crystal	space group	system	method	remark	result	measured
monoclinic Hf₂TiVO₈	No. 8	uniaxial strain ε = -1.5% along [001]	r2SCAN	-	magnetic moment 0.08 Bohr magnetons per atom	-
orthorhombic ZrIrSi₂	No. 31	-	PET-MAD-S 1.6 (machine-learned potential)	without LO-TO splitting	highest Γ-point phonon frequency 401 cm^-1	-
orthorhombic GaB₃N₂As₂	No. 25	-	LDA	doubtful: the gap is so narrow that the bands may be inverted	harmonic mean of the directional hole effective masses 0.236 m₀	-
Ta4Co7Ni	C2/m	-	EAM (force field)	-	atomic volume 13.0 Å^3/atom	-
rhombohedral Fe₂S₃O₁₂	No. 148	biaxial ε_∥ = +1%, (0001) plane	PBEsol	-	magnetic moment 0.59 Bohr magnetons per atom	-
layered hexagonal AlN	P63/mmc	-	PBE	without LO-TO splitting	highest Γ-point phonon frequency 682 cm^-1	AlN (F-43m): highest zone-centre phonon = 646 cm⁻¹ (film, infrared spectroscopic ellipsometry)
rhombohedral PbSi₄C₅	No. 160	-	GFN1-xTB (tight binding)	-	θ_D from the mean sound velocity 673.3 K	-
tetragonal ordered Rb₀.₅K₀.₅Cl	No. 123	uniaxial strain ε = +1% along [100]	GW (G₀W₀@PBE)	-	calculated energy band gap 7.65 eV	-
TiC	Fm-3m	on the lattice of VC	r2SCAN	without LO-TO splitting	highest Γ-point phonon frequency 642 cm^-1	-
AgInSn2	P-6m2	-1% uniaxial strain along [11-20]	LDA	-	atomic volume 24.7 Å^3/atom	-
tetragonal Pb₃SnTi₂O₉	No. 123	-	PBE	doubtful	harmonic mean of the directional hole effective masses 0.501 m₀	-
NbP	P-6m2	-	PET-OMAD-S (machine-learned potential)	-	atomic volume 15.5 Å^3/atom	-